KNaNb2O6 in P4mm (1 + 1 superlattice) was studied in HSE06, where its theoretical band gap equals 2.93 eV.
O2PbSn in Pmm2 (superlattice period 3 + 3) was studied in HSE06+D3(BJ), where its theoretical band gap equals 0.58 eV.
A sheet of WSTe (two layers, turned 180°, S over Te) was studied in PBEsol, where its theoretical band gap equals 0.00 eV.
Within HSE06, Au3GaSe2Te2 in Fmm2 (superlattice period 1 + 1) is found to have a theoretical band gap of 0.00 eV.
Measurements on InP (P63mc) find a band gap of 1.42 eV (nanostructure, 300 K, photoluminescence). wurtzite InP was studied in B3LYP, where its theoretical band gap equals 1.67 eV.
Within PBEsol+DMFT, CGaMnZr in P-6m2 is found to have a theoretical band gap of 0.00 eV.
Experiment gives Sb (amorphous) a band gap of 0.1 eV. Sb in I41/amd was studied in HSE06, where its theoretical band gap equals 0.00 eV.
Within vdW-DF2, AgCuNi4Pb2 in Pmm2 (superlattice period 1 + 1) is found to have a theoretical band gap of 0.00 eV.